Calculated properties

As measured, Hg2P2O7·2H2O (P-1) has a volume of 11.19 Å³/atom (diffraction). At the r²SCAN+rVV10 level, triclinic Hg$_{2}$P$_{2}$O$_{7}$·2H$_{2}$O (P-1) shows a volume of 10.8 A^3/atom.
At the r2SCAN meta-GGA level, cubic lutetium iron phosphide LuFe$_{4}$P$_{12}$ (Im-3) shows a ΔH$_{f}$ of -0.51 eV/atom.
At the PET-OMAD, quasi-harmonic to first order (on a structure that the potential relaxed and DFT didn't) level, LiNbTe2 (P63/mmc) shows an average linear thermal expansion coefficient at room temperature (machine-learning potential) of 9.6 ×10⁻⁶ K⁻¹, an average coefficient of linear thermal expansion between 300 and 1000 K from a machine-learned interatomic potential of 10.5 ×10⁻⁶ K⁻¹, an average Grüneisen parameter at room temperature from a machine-learning potential of 0.87, an α$_{a}$(300 K) from a machine-learned interatomic potential of 9.5 ×10⁻⁶ K⁻¹, a linear thermal expansion coefficient along the b axis at room temperature from a machine-learned potential of 9.5 ×10⁻⁶ K⁻¹ and a thermal expansion coefficient along the c axis at room temperature from a machine-learned potential of 9.9 ×10⁻⁶ K⁻¹.
At the r²SCAN+D3 level, orthorhombic BiIBrCl (Pnma) shows an average electron effective mass of 0.63 m0.
According to r2SCAN meta-GGA, monoclinic tantalum molybdenum hydride Ta$_{2}$MoH$_{2}$ (C2) has a volume of 11.3 A^3/atom.
As measured, Ba2As (I4/mmm) has a volume of 38.07 Å³/atom (diffraction). At the r²SCAN+rVV10 level, tetragonal barium arsenide Ba$_{2}$As (I4/mmm) shows a volume of 37.1 A^3/atom.
According to r²SCAN+rVV10, CaPdTe (F-43m) has a calculated density of 6.31 g/cm3, a ΔE vs. competing phases of 96 meV atom⁻¹ and a cohesive energy of 4.24 eV/atom.
At the r²SCAN+rVV10 level, rhombohedral potassium gold fluoride KAuF$_{6}$ (R-3) shows a calculated density of 5.23 g/cm3, a ΔE vs. competing phases of -135 meV atom⁻¹ and a cohesive energy of 2.98 eV/atom.
According to vdW-DF-cx, AgAuCl2 (Pccm) has a volume of 24.2 A^3/atom.
As measured, SrMoO4 (I41/a) has a refractive index of 1.94 (scheelite, single crystal). At the r²SCAN, of the electrons alone, at long wavelengths level, scheelite-type SrMoO4 (I41/a) shows a n of 1.859 and a birefringence of 0.002.
At the r²SCAN+D4 level, ZrNCl (P4/nmm) shows a magnetization M of 0.00 μ_B/atom.
At the r2SCAN meta-GGA level, monoclinic strontium cadmium zinc oxide Sr$_{3}$CdZn$_{5}$O$_{9}$ (Cc) shows a ΔH$_{f}$ of -2.00 eV/atom.
According to DFT (PBEsol), tetragonal intermetallic Au$_{2}$Zn$_{2}$Sn (I4/mmm) has a magnetization M of 0.00 μ_B/atom.
According to r2SCAN meta-GGA, PbSi3O8 (Immm) has an average electron effective mass of 0.35 m0.
According to a calculation of effective masses (r²SCAN on HSE06's structure, without spin-orbit coupling), monoclinic TlSbS$_{2}$ (C2/c) has a smallest principal effective mass of holes of 0.59 m0, a maximum eigenvalue of the hole effective-mass tensor of 1.59 m0, a separation ΔE between the top valence band and the next lower band at the hole band edge of 0.00 eV, a minimum energy separation to the next conduction band for states near the CBM of 0.02 eV, a minimum splitting between the top two valence bands near the VBM of 0.00 eV and a larger of the average electron and hole effective masses in r2SCAN of 0.82 m0.
At the r2SCAN meta-GGA level, orthorhombic KBi$_{2}$O$_{2}$Cl$_{3}$ (Cmcm) shows a high-frequency dielectric constant of 4.15, a frequency of the lowest-lying optic mode at the zone centre of 31 cm^-1 and a top of the phonon spectrum at Γ with the LO–TO correction applied of 529 cm^-1.